Simulation summary

PBEsol+DMFT gives Fe2S3N (C2/m) (ordering with C2/m symmetry, 0% of pairs unlike) a largest screened d-shell local moment in the paramagnetic phase of 1.301 μ_B, a largest instantaneous d-shell moment m_inst of 1.979 μ_B and an effective mass enhancement of 3.028.

MACE-MPA-0 (machine-learned potential) gives Hg3Zn2CdS3Se3 (Cm) a polycrystalline shear modulus in the Voigt-Reuss-Hill approximation of 16.31 GPa, an E_Hill of 43.91 GPa, an isotropic Poisson ratio (VRH) of 0.346, a longitudinal wave velocity of the polycrystalline aggregate of 3.342 km s⁻¹, a shear sound speed (polycrystalline) of 1.623 km s⁻¹ and a ΘD (elastic) of 182.5 K.

PBEsol predicts that Ga2Al2N3P (R3m) has a formation enthalpy of -0.73 eV per atom.

PBEsol predicts that GdSn3 (P4/mmm) has a cell volume per atom of 25.1 Å^3/atom. When GdSn3 (Pm-3m) is measured, the volume is 25.46 Å³/atom (diffraction).

PBEsol gives Ru7Ga3 (C2/m) a cell volume per atom of 13.6 Å^3/atom.

MGGAC predicts that cubic double perovskite Ba2BiTaO6 has a computed VBM–CBM gap of 2.95 eV. In the lab, Ba2BiTaO6 (R-3) shows a band gap of 3.2 eV (film, 40 nm, optical absorption).

HSE12s gives Li2RhGa (F-43m) (under biaxial strain of -1.2% in the (001) plane) a cell volume per atom of 13.0 Å^3/atom. In experiments on unstrained Li2RhGa (F-43m), the volume is 13.72 Å³/atom (diffraction).

PBEsol predicts that Ba3Bi2P4 (C2/c) has a lattice parameter a of 13.94 Å, a cell length b of 12.14 Å, a unit-cell parameter c of 6.660 Å, a mass per unit volume of 5.618 g/cm^3, a mean nearest-neighbour (NN) spacing of 2.803 Å and an interaxial angle β in the conventional cell of 91.17 degrees.

r2SCAN+D3(BJ) predicts that CO2 (P42/mnm) (at 4 GPa) has a cell volume per atom of 11.3 Å^3/atom. In the lab, CO2 (Pa-3) at ambient pressure shows a volume of 14.82 Å³/atom (150 K, diffraction).

PET-MAD-S 1.6 (machine-learned potential) gives Zr6MoWN12 (Cm) (+1.5% uniaxial strain along [010]) a strain energy of 2.916 meV per atom and an axial stress under uniaxial loading (tensile positive) of 4.961 GPa.

GLLB-SC predicts that BeTe (F-43m) has a hole effective mass (harmonic mean over directions) of 0.297 mₑ.

PBEsol gives CaPdO3 (P63/mmc) a hole effective mass (harmonic mean over directions) of 1.943 mₑ.